Simulation summary

Ca2(H2PO4)(PO4) [C2] | r2SCAN | volume: 10.7 Å³ per atom [expt.: Ca2(H2PO4)(PO4) (P1): volume = 11.05 Å³/atom (diffraction)]
Rh3Ta (L12) at Ta richness 0.18 | VASP (PBEsol) | share of the leading facets: 35.4 % | mean work function: 4.75 eV | spread of the work function: 281 meV